formula; symmetry; case; method; remark; result; lab value
ordered KRbSe₀.₅Te₀.₅; #160; -; RPA@r²SCAN; -; Rb₄SeTe–K₄SeTe mixing energy (R3̄m endmembers as reference) 8.668 meV per atom; -
CsEuS₂; #194; -; GGA-PBEsol; -; magnetization M 1.5 μB per atom; -
Cl₃HgINa₂; #1; fixed Ag₂HgCl₃I cell; DFT-LDA; -; calculated E_g (direct) 2.235 eV; -
ZnCN2; I-42d; -; r²SCAN; -; "lattice parameter along the a axis 8.786 angstrom; lattice constant c 5.411 angstrom; density 3.352 g/cm3; average nearest-neighbor distance 1.412 angstrom"; a = 8.805, c = 5.433 Å (single crystal, 293 K, single-crystal X-ray diffraction)
SrCaAsBr; R3m; -; DFT-LDA; doubtful: it includes the strain energy of another functional's geometry; formation energy per atom -1.7 eV/atom; -
Ga₂InLaZn; #44; -; GGA-PBEsol; -; "polycrystalline longitudinal elastic wave velocity v_l 4.092 km s⁻¹; shear sound speed (polycrystalline) 2.243 km s⁻¹; Θ_D (elastic) 270.3 K"; -
CoMo₃Rh₂; #187; -; PET-OMat-S (machine-learned potential); -; V/N 14 Å³ per atom; -
PbSSeSn; #8; -; r²SCAN; -; "density 6.588 g/cm3; average nearest-neighbor distance 2.805 angstrom; lattice parameter along the a axis 14.42 angstrom; unit-cell parameter b 4.230 angstrom; lattice constant c 7.302 angstrom; β angle of the conventional unit cell 98.47 deg"; -
AlLiTe₂; #122; -; HSE; -; "density 4.006 g/cm3; average nearest-neighbor distance 2.659 angstrom; lattice parameter along the a axis 6.368 angstrom; lattice constant c 11.82 angstrom; mean nearest-neighbour (NN) distance of tellurium for a coordination number of 4 2.695 angstrom"; a = 6.351, c = 11.691 Å
HfO₈Si₂Th; #119; -; HSE; -; calculated band gap E_g 6.4 eV; -
ordered Sc₀.₇₅Ga₀.₂₅N; #139; -; HSE12s; -; calculated band gap E_g 1.8 eV; -
Cl₄CuSc; #82; -; PET-OMAD-S (machine-learned potential); -; "elastic modulus C44 7.14 GPa; Poisson's ratio (Hill) 0.147; polycrystalline longitudinal elastic wave velocity v_l 2.103 km s⁻¹; shear sound speed (polycrystalline) 1.353 km s⁻¹; Θ_D (elastic) 148.3 K"; -
CaCo₂SbSi; #107; -1.2% (001) biaxial strain; rMS-RPBEl; -; average DOS within approximately ±0.2 eV of the Fermi level 0.425 states/eV per atom; -
Br₆MgV₂; #12; -; r²SCAN+D3(BJ); not the ground state; formation energy per atom -1.6 eV/atom; -
Ga₃LaSc₂; #123; -; r²SCAN+D3(BJ)-ATM; -; formation energy per atom -0.7 eV/atom; -
Cd4Hg2S4TeSe; P1; -; HSE; -; calculated band gap E_g 1.1 eV; -
AlTi; #62; -; r²SCAN; -; formation energy per atom -0.4 eV/atom; AlTi (P4/mmm): formation enthalpy -73 kJ/mol
ordered Ca₂N₂Se₀.₅S₀.₅; #5; -; DFT-LDA; -; V/N 17 Å³ per atom; -
MgTaIr2; P4/mmm; -; PET-OMAD-S (machine-learned potential); -; "elastic modulus C44 111.3 GPa; Poisson's ratio (Hill) 0.287; polycrystalline longitudinal elastic wave velocity v_l 4.240 km s⁻¹; shear sound speed (polycrystalline) 2.316 km s⁻¹; Θ_D (elastic) 309.2 K"; -
Ti2Ge3C5; P3m1; -; DD-r²SCANH; -; calculated E_g (direct) 2.318 eV; -
CoH₆La; #166; biaxially strained by -1.5% in the (0001) plane, cell otherwise fixed; r²SCAN; -; ε_s 23; -
KNb₃O₉Rb₂; #156; -; r²SCAN; -; calculated band gap E_g 2.9 eV; -
AuHf₂W; #123; -; GGA-PBEsol; -; bulk modulus B_0 171 GPa; -
CdPbSSe; P3m1; -; GGA-PBEsol; -; V/N 31 Å³ per atom; -